How well do first-principles methods describe double perovskite Sr2NdTaO6?

Volume
- calculated, r²SCAN: 14.79 Å³/atom
- measured: 14.67 Å³/atom (diffraction)